Calculated properties

crystal  space group  system  theory  result  measured
ordered PbS0.5Se0.5  #166  -  DFT (PBEsol)  computed band gap Eg 0.35 eV  PbS0.5Se0.5 (alloy, Fm-3m): band gap 0.33 eV (300 K)
MgZrRuIn  P4mm  +3% uniaxial strain along [110], other dimensions held  PET-MAD-S 1.6 (machine-learned potential)  elastic strain energy 8.387 meV/atom; uniaxial stress (+ tensile, − compressive) 4.615 GPa  -
PtSeTe  #156  -  optB88-vdW  mean density of states in a window of roughly ±0.2 eV centred on EF 0.338 states/eV per atom; average Fermi velocity 4.654 10⁵ m/s; arithmetic mean of the Voigt and Reuss shear moduli 23.65 GPa; VRH Young's modulus 60.87 GPa; elastic modulus C11 125.3 GPa; elastic modulus C12 43.75 GPa  -
C3Hf3PtSn  #156  at 6 GPa  DFT (PBEsol)  density 11.04 g cm⁻³; average nearest-neighbor distance ⟨dNN⟩ 2.199 angstrom; average Pt-site bond length (7 nearest neighbors) 3.050 angstrom  -
tetragonal BaO3Ti  -  -0.5% uniaxial strain along [001]  DFT (PBE)  lattice parameter a 3.996 angstrom; unit-cell parameter c 4.160 angstrom; density 5.830 g cm⁻³; average nearest-neighbor distance ⟨dNN⟩ 2.094 angstrom; shortest O–neighbor distance in the first coordination shell 1.826 angstrom; longest O–neighbour distance in the first coordination sphere 2.006 angstrom  unstrained BaO3Ti (ferroelectric tetragonal perovskite, P4mm): a = 3.992, c = 4.036 Å (300 K); unstrained BaO3Ti (tetragonal, P4mm): density 6.08 g/cm³ (293 K)
In2Ni3Sb2  #12  +4.5% shear strain between [100] and [010]  LAK  computed band gap Eg 0.00 eV  -
HfO6Sc2Sr  #155  -  SevenNet-0 (machine-learned potential)  cell volume per atom 12.9 Å³ per atom  -
ordered Hf0.25Zr0.75C  #123  +1% biaxial strain in the (001) plane  PW91  mean density of states in a window of roughly ±0.2 eV centred on EF 0.145 states/eV per atom  -
Ga4PSb3  Pmm2  on the lattice of In4PSb3  PET-OMAD-S (machine-learned potential)  arithmetic mean of the Voigt and Reuss shear moduli 22.60 GPa; VRH Young's modulus 48.47 GPa; ν (Hill average) 0.072; longitudinal sound velocity vl (polycrystalline) 3.346 km/s; speed of sound (shear waves, polycrystal) 2.272 km/s; elastic Debye temperature θD 232.3 K  -
Sr2NbTiO6  P4/mmm  -  MACE-MPA-0 (machine-learned potential)  ΔHf -3.11 eV/atom  -
Co4NiSi10  #166  -  PET-OMat-S (machine-learned potential)  arithmetic mean of the Voigt and Reuss shear moduli 65.79 GPa; VRH Young's modulus 174.6 GPa; elastic modulus C11 263.8 GPa; elastic modulus C12 124.2 GPa; elastic modulus C13 117.1 GPa; elastic modulus C33 266.0 GPa  -
GaAl7N8  Cmmm  -  HSE06@PBE  computed minimum direct band gap 5.139 eV  -
AgCl2Cu  #156  at 2 GPa  PBE+D4  lowest Γ-point phonon frequency excluding acoustic modes (imaginary reported as negative) 51.56 1/cm  -
O2V  #74  no spin  DFT (PBEsol)  energy difference E − EFM (reference initialized as FM) 107.5 meV per V atom  -
WReS3Te  P3m1  -  PBE+D3(BJ)  mean density of states in a window of roughly ±0.2 eV centred on EF 0.447 states/eV per atom; spin polarization P close to the Fermi level 2.41 %; maximum site-projected spin moment 0.145 μ_B  -
Al2BN4Sc  #156  on the lattice of GaAl2BN4  DFT-LDA  electron effective mass 0.74 mₑ  -